DFT results

V₄GaGeC₂ in P6̄m2, no. 187 by GGA-PBEsol => mean density of states in a window of roughly ±0.2 eV centred on EF 0.539 states/eV per atom, modulus of rigidity (Hill average) 127.2 GPa, E_Hill 313.8 GPa, elastic stiffness c11 340.6 GPa, elastic stiffness c12 97.88 GPa, elastic stiffness c13 142.0 GPa
Ti6HfAl in P-6m2 by rev-vdW-DF2 => mean density of states in a window of roughly ±0.2 eV centred on EF 0.920 states/eV per atom
ThSi2-type YSi₂ in I4₁/amd, no. 141 by DFT-LDA => mean density of states in a window of roughly ±0.2 eV centred on EF 0.437 states/eV per atom
SrZn₂SnSi in I4mm, no. 107 by LAK => mean density of states in a window of roughly ±0.2 eV centred on EF 0.182 states/eV per atom
Gd₂Ru₃Pt in R3̄m, no. 166 by HSE => mean density of states in a window of roughly ±0.2 eV centred on EF 0.407 states/eV per atom, spin polarization near EF 5.97 %, maximum local spin moment 7.227 Bohr magnetons
Nb₆TaZn in I4/mmm, no. 139 by GGA-PBEsol => mean density of states in a window of roughly ±0.2 eV centred on EF 1.203 states/eV per atom, modulus of rigidity (Hill average) 37.92 GPa, E_Hill 106.1 GPa, elastic stiffness c11 249.9 GPa, elastic stiffness c12 138.3 GPa, elastic stiffness c13 141.8 GPa
TaPdCu₄ in F4̄3m, no. 216 by HSE => mean density of states in a window of roughly ±0.2 eV centred on EF 0.422 states/eV per atom
AgAuIn₄ in P4/mmm, no. 123 by OFR2 => mean density of states in a window of roughly ±0.2 eV centred on EF 0.379 states/eV per atom
Hf3RuIn2 in P4/mmm by GGA-PBEsol => mean density of states in a window of roughly ±0.2 eV centred on EF 0.690 states/eV per atom, modulus of rigidity (Hill average) 48.62 GPa, E_Hill 129.0 GPa, elastic stiffness c11 233.3 GPa, elastic stiffness c12 73.80 GPa, elastic stiffness c13 85.32 GPa
TaTi₃C₂Si₂ in Pmm2, no. 25 by GGA-PBEsol => mean density of states in a window of roughly ±0.2 eV centred on EF 0.592 states/eV per atom, modulus of rigidity (Hill average) 45.54 GPa, E_Hill 125.0 GPa, Poisson's ratio (Hill) 0.373, polycrystalline P-wave velocity 6.008 km/s, shear sound speed (polycrystalline) 2.704 km/s
Cu₃AsSe₃S in R3m, no. 160 by HSE12s => mean density of states in a window of roughly ±0.2 eV centred on EF 0.118 states/eV per atom
YCo₃B₂ in P6/mmm, no. 191 by r²SCAN => mean density of states in a window of roughly ±0.2 eV centred on EF 0.517 states/eV per atom
B2 VRu, +1.5% biaxial strain in the (110) plane by DFT-LDA => mean density of states in a window of roughly ±0.2 eV centred on EF 1.714 states/eV per atom, Fermi-surface average of vF 2.869 10⁵ m/s, strain energy 7.622 meV atom⁻¹, average of the two in-plane principal stresses (tension taken as positive) 6.065 GPa
TiAg₅ in P4/mmm, no. 123 by WC => mean density of states in a window of roughly ±0.2 eV centred on EF 0.709 states/eV per atom
TiPdNi₂Ge₂ in P4mm, no. 99 by rMS-RPBEl => mean density of states in a window of roughly ±0.2 eV centred on EF 1.025 states/eV per atom
Hf₂RuRh in Fm3̄m, no. 225 by SCAN => mean density of states in a window of roughly ±0.2 eV centred on EF 0.738 states/eV per atom, Fermi-surface average of vF 4.343 10⁵ m/s
ZrAlN₂ in I4₁/amd, no. 141 by r²SCAN => mean density of states in a window of roughly ±0.2 eV centred on EF 0.225 states/eV per atom
HfCu₂ in P6/mmm, no. 191, +2.25% biaxial strain in the (0001) plane, other dimensions held by HSE => mean density of states in a window of roughly ±0.2 eV centred on EF 0.400 states/eV per atom, Fermi-surface average of vF 5.482 10⁵ m/s, average of the two in-plane principal stresses (tension taken as positive) 6.694 GPa
WTiSi in Pmmn, no. 59 by GGA-PBEsol => mean density of states in a window of roughly ±0.2 eV centred on EF 0.542 states/eV per atom, direction-averaged Drude plasma frequency 3.305 eV, orientation-averaged ρλ product 16.29 10⁻¹⁶ Ω m²
Ge6SiC in R3m, +1% uniaxial strain along [0001], other dimensions held by r²SCAN => mean density of states in a window of roughly ±0.2 eV centred on EF 0.060 states/eV per atom, strain energy 1.197 meV atom⁻¹, stress along the uniaxial loading direction (positive for tension) 1.956 GPa
TaSi₂C₃ in P3m1, no. 156, +2% uniaxial strain along [0001] by r²SCAN => mean density of states in a window of roughly ±0.2 eV centred on EF 0.367 states/eV per atom, strain energy 6.000 meV atom⁻¹, stress along the uniaxial loading direction (positive for tension) 8.093 GPa
PtCu in Pmma, no. 51 by HSE => mean density of states in a window of roughly ±0.2 eV centred on EF 0.333 states/eV per atom, Fermi-surface average of vF 6.977 10⁵ m/s
Zr₂VN₃ in Immm, no. 71 by r²SCAN-L => mean density of states in a window of roughly ±0.2 eV centred on EF 0.376 states/eV per atom, spin polarization near EF 28.86 %, maximum local spin moment 1.919 Bohr magnetons
Rh in P63/mmc, +2% biaxial strain in the (0001) plane by DFT-LDA => mean density of states in a window of roughly ±0.2 eV centred on EF 1.495 states/eV per atom, Fermi-surface average of vF 4.037 10⁵ m/s, strain energy 19.44 meV atom⁻¹, average of the two in-plane principal stresses (tension taken as positive) 10.79 GPa
LaPtNiGa in R3m, no. 160 by DFT-LDA => mean density of states in a window of roughly ±0.2 eV centred on EF 0.600 states/eV per atom, Fermi-surface average of vF 4.522 10⁵ m/s
delta′-NbN in P63/mmc, +0.8% uniaxial strain along [0001] by DFT-LDA => mean density of states in a window of roughly ±0.2 eV centred on EF 0.200 states/eV per atom, Fermi-surface average of vF 4.702 10⁵ m/s, strain energy 1.120 meV atom⁻¹, stress along the uniaxial loading direction (positive for tension) 4.729 GPa
BaAuZn₂Sn in I4mm, no. 107 by LAK => mean density of states in a window of roughly ±0.2 eV centred on EF 0.364 states/eV per atom
Ta3NbN4 in Pmm2 by LDA (VWN) => mean density of states in a window of roughly ±0.2 eV centred on EF 0.057 states/eV per atom
LaPtIn₃ in I4mm, no. 107 by HISS => mean density of states in a window of roughly ±0.2 eV centred on EF 0.380 states/eV per atom
TiPt in P2₁/m, no. 11 by optB86b-vdW => mean density of states in a window of roughly ±0.2 eV centred on EF 0.883 states/eV per atom, Fermi-surface average of vF 3.499 10⁵ m/s
OsOI2 in Immm by r²SCAN+rVV10 => mean density of states in a window of roughly ±0.2 eV centred on EF 0.360 states/eV per atom, Fermi-surface average of vF 5.971 10⁵ m/s
L12 Mn₃Ge, +2% biaxial strain in the (001) plane, other dimensions held by mBEEF (remark: doubtful: the cells may be in different spin or electronic states, so their differences needn't come from the stated change) => mean density of states in a window of roughly ±0.2 eV centred on EF 0.850 states/eV per atom, Fermi-surface average of vF 1.848 10⁵ m/s, spin polarization near EF -20.39 %, maximum local spin moment 2.924 Bohr magnetons, strain energy 9.815 meV atom⁻¹, average of the two in-plane principal stresses (tension taken as positive) -3.704 GPa [experiment: unstrained Mn3Ge (Pm-3m): ordered moment 0.87 μB (powder, for Mn, saturation magnetisation per Mn)]